DFT results

With r²SCAN+rVV10, we obtain for CdZnInSbTe2 (Cc) a volume of 32.4 Å³/atom.
With r²SCAN, we obtain for NiCd (P4/mmm) a volume of 14.7 Å³/atom. In experiments on NiCd (Fd-3m), the volume is 15.41 Å³/atom (293 K, diffraction).
With GGA-PBEsol, we obtain for Ac2MgCd3Al4 (C222) a volume of 23.7 Å³/atom.
Calculations on MgCd2ZnO4 (Imma) with r²SCAN yield a volume of 11.3 Å³/atom.
With r²SCAN+U, we obtain for CrCaP2O7 (#14) a volume of 12.6 Å³/atom. In the lab, CrCaP2O7 (P-1) shows a volume of 11.85 Å³/atom (diffraction).
Calculations on Cs2LiCoH6 (P-3m1) with r²SCAN+rVV10 yield a volume of 15.0 Å³/atom.
Calculations on 1T-ZrS2 with r²SCAN+rVV10 yield a volume of 22.9 Å³/atom.
Calculations on YLi3Sb2 (#164) with r²SCAN+rVV10 yield a volume of 21.1 Å³/atom.
Calculations on ordered Ca2Zr0.5Ti0.5NbO6 (#2) with r²SCAN yield a volume of 12.2 Å³/atom.
Calculations on MoTe2 (#12) with r²SCAN yield a volume of 27.9 Å³/atom. In experiments on MoTe2 (P63/mmc), the volume is 24.96 Å³/atom (diffraction).
With r²SCAN+rVV10, we obtain for Au2ZnHg2Te4 (#121) a volume of 31.6 Å³/atom.
Calculations on Zn2CaN2 (#164) with r²SCAN yield a volume of 12.2 Å³/atom.
With r²SCAN+U, we obtain for VIrO4 (#12) a volume of 12.4 Å³/atom.
Calculations on RuNi2Zr2GdSb3 (#156) with r²SCAN yield a volume of 20.5 Å³/atom.
With r²SCAN, we obtain for Mn6TeO12 (#148) a volume of 10.4 Å³/atom.
Calculations on LiAl5S8 (F-43m) with r²SCAN yield a volume of 17.9 Å³/atom.
Calculations on Al4Ge2SiBS4 (#156) with r²SCAN yield a volume of 20.3 Å³/atom.
With GGA-PBEsol, we obtain for ZnZr2Si2As2 (#115) a volume of 17.9 Å³/atom.
Calculations on NiZr2 (#227) with r²SCAN yield a volume of 18.9 Å³/atom. Experimentally, NiZr2 (I4/mcm) has a volume of 18.32 Å³/atom (diffraction).
With r²SCAN, we obtain for Mo2Ti3ScC6 (#166) a volume of 10.4 Å³/atom.
With r²SCAN, we obtain for Zn2SiO4 (#31) a volume of 12.5 Å³/atom. Experimentally, Zn2SiO4 (R-3) has a volume of 12.42 Å³/atom (diffraction).
With r²SCAN, we obtain for W4Re8Al8Si15Bi4Sb (#139) a volume of 15.9 Å³/atom.
Calculations on VBiO4 (#160) with r²SCAN yield a volume of 15.4 Å³/atom. As measured, VBiO4 (Pbcn) has a volume of 13.46 Å³/atom (diffraction).
Calculations on Bi3Sb (#160) with rev-vdW-DF2 yield a volume of 34.8 Å³/atom.